Calculated properties

- cubic CoPt [Pm-3m]: MACE-MPA-0 (machine-learned potential) volume 14 A^3/atom [experimental value: CoPt (P4/mmm): volume 13.34 Å³/atom (diffraction)]